Experimentally, Tl2O3 (Ia-3) has a = 10.59 Å (D5_3 (bixbyite type), diffraction). When Tl2O3 (Ia-3) is calculated with MS2, the lattice constant a is 10.613 Å.
When LiIO3 (P63) is measured, the band gap is 4.37 eV (room-temperature experimental gap). We ran r2SCAN0 on α-LiIO3 and found that its calculated band gap is 6.55 eV.
As measured, Ge (Fd-3m) has a C44 of 67 GPa (single crystal, 293 K, ultrasonic). When diamond-cubic Ge (Fd-3m) is calculated with PBE+D3, the elastic stiffness constant C33 is 110 GPa, the elastic stiffness constant C44 is 59.4 GPa and the elastic stiffness constant C66 is 59.4 GPa.
We ran LAK on monoclinic BiVO8Se2 (P2_1/c) and found that its ΔEf is -1.47 eV/atom.
When rhombohedral BaLiB9O15 (R-3c) is calculated with r2SCAN, the calculated lowest direct bandgap is 6.22 eV.
As measured, KI (Fm-3m) has a zone-centre LO phonon of 138 cm⁻¹ (NaCl structure, hyper-Raman). When B1 KI is calculated with r2SCANh, the ω_max(Γ) with LO-TO splitting is 137 1/cm and the Γ-point LO phonon wavenumber is 137 1/cm.
Experimentally, AgAsSe2 (phase not stated) has a formation enthalpy of -54.4 kJ/mol (298 K, EMF). We ran r2SCANh on AgAsSe2 (R-3m) and found that its ΔEf is -0.08 eV/atom.
When tetragonal Ti2Na2As2O (I4/mmm) is calculated with revPBE+D3, the longitudinal sound speed cl is 5.54 km s⁻¹, the shear-wave speed is 3.12 km s⁻¹ and the T_Debye is 387 K.
When CsNbB2O6 (Pmn21) (on the r2SCAN structure) is calculated with HLE17, the calculated band gap is 3.52 eV.
Measurements on MgB4 (Pnma) find a formation enthalpy of -25.1 kcal/mol (298 K, high-temperature equilibrium). When MgB4 (Pnma) is calculated with LDA, the ΔEf is -0.15 eV/atom.
We ran HSE06 on La5Ge3 (P63/mcm) and found that its spin moment of lanthanum is 0.13 μB.
Experimentally, NbBr5 (monoclinic) has a formation enthalpy of -556 kJ/mol, or -0.96 eV/atom (298 K). We ran revPBE+D3 on NbBr5 (P-1) and found that its ΔEf is -0.81 eV/atom.
When α-BaZn2As2 (Pnma) (on the r2SCAN structure) is calculated with r2SCANh, the calculated lowest direct bandgap is 0.95 eV.
Experimentally, Mg (P63/mmc) has a C33 of 61.7 GPa (experimental value quoted from the AIP Handbook), a C44 of 16.67 GPa (hexagonal close-packed, single crystal, shear modulus in the glide system, 1/s44) and a C66 of 16.8 GPa (hcp, single crystal, from (c11-c12)/2). When hcp Mg (P6_3/mmc) is calculated with vdW-DF2, the elastic stiffness constant C33 is 53.6 GPa, the elastic stiffness constant C44 is 13.9 GPa and the elastic stiffness constant C66 is 14.3 GPa.
We ran BEEF-vdW on monoclinic Ti5Sr2Ba3O15 (C2/m) and found that its mean atomic volume is 12.8 Å3/atom.
When Heusler GaNbNi2 (Fm-3m) is calculated with r2SCAN+rVV10, the mean atomic volume is 12.9 Å3/atom.
In the lab, Na2SrGeS4 (R3c) shows a volume of 23.15 Å³/atom (296 K, diffraction). We ran r2SCANh on Na2SrGeS4 (R3c) and found that its mean atomic volume is 23.3 Å3/atom.
Experiment gives BeAlSiO5H (P21/c) c = 4.633 Å (euclase, monoclinic, single crystal, 300 K, P21/a setting, single-crystal XRD, on the paper's own axes). When euclase (BeAlSiO5H) is calculated with r2SCAN, the lattice constant a is 4.632 Å, the lattice parameter b is 14.328 Å, the length of lattice vector c is 4.778 Å and the unit cell parameter beta is 100.26 degrees.
As measured, Na2Te (Fm-3m) has a volume of 32.60 Å³/atom (diffraction). When Na2Te (Fm-3m) is calculated with optB86b-vdW, the mean atomic volume is 32.1 Å3/atom.
Experiment gives WO3 (P21/c) a cohesive energy of 2439.8 kJ/mol (atomisation enthalpy at 298 K). When γ-WO3 is calculated with r2SCAN, the cohesion energy is 6.42 eV/atom.
In experiments on Pt3Nb (P21/m), the volume is 15.35 Å³/atom (diffraction). We ran PET-OMATPES (a learned potential that was trained on r2SCAN), at its own relaxed structure and not DFT's on β-Pt3Nb and found that its mean atomic volume is 15.8 Å3/atom.
We ran PBE+D3 on FeNbSb half-Heusler and found that its ΔEf is -0.39 eV/atom.
Measurements on Eu2ZnGe2OS6 (P-421m) find a = 9.397, c = 6.159 Å (powder XRD). We ran r2SCAN0 on Eu2ZnGe2OS6 (P-421m) and found that its lattice constant a is 9.394 Å and its length of lattice vector c is 6.173 Å.
In the lab, PbLi2GeS4 (I-42m) shows a = 6.522, c = 7.76 Å (tetragonal, 173 K). When tetragonal PbLi2GeS4 (I-42m) is calculated with PBE, the lattice constant a is 6.541 Å and the length of lattice vector c is 7.986 Å.